DFT (PBE) predicts that trigonal Pb₃RbCs₂I₉ (P3̄m1, no. 164) has an average volume per atom of 52 Å3/atom.

Experiment gives CO2 (Pa-3) a volume of 14.82 Å³/atom (150 K, diffraction). DFT (PBEsol) predicts that CO2 (P6222) has an average volume per atom of 8 Å3/atom.

DFT (PBEsol) predicts that rhombohedral Cu₂NiCo (R3̄m, no. 166) has an average volume per atom of 11 Å3/atom.

As measured, LaMn2Si2 (I4/mmm) has a volume of 17.96 Å³/atom (diffraction). DFT (PBE) gives LaMn2Si2 (I4/mmm) an average volume per atom of 17 Å3/atom.

MACE-MPA-0 (machine-learned potential) predicts that SnBeSe2 (R-3m) has an average volume per atom of 20 Å3/atom.

DFT (PBEsol) predicts that monoclinic VTiNb₂O₈ (Cm, no. 8) (-0.75% uniaxial deformation along [010]) has an average volume per atom of 13 Å3/atom.

DFT (PBEsol) predicts that Ge3Si3N8 (P3) has an average volume per atom of 12 Å3/atom.

In experiments on FeB (Pnma), the volume is 8.23 Å³/atom (300 K, diffraction). DFT (PBE) gives FeB (I41/amd) an average volume per atom of 8 Å3/atom.

In experiments on unstrained PbCl2 (Pnma), the volume is 25.91 Å³/atom (diffraction). PET-OMat-S (machine-learned potential) gives cotunnite (plumbous chloride) (Pnma, no. 62) (+3% (001) biaxial strain) an average volume per atom of 29 Å3/atom.

DFT (PBE) predicts that rhombohedral RuZrN₂ (R3̄m, no. 166) has an average volume per atom of 11 Å3/atom.

Measurements on Mg2Pb (Fm-3m) find a volume of 26.62 Å³/atom (diffraction). DFT (PBE) gives cubic dimagnesium plumbide (Fm3̄m, no. 225) an average volume per atom of 28 Å3/atom.

DFT (r2SCAN) predicts that SnSi2O6 (C2) has an average volume per atom of 14 Å3/atom.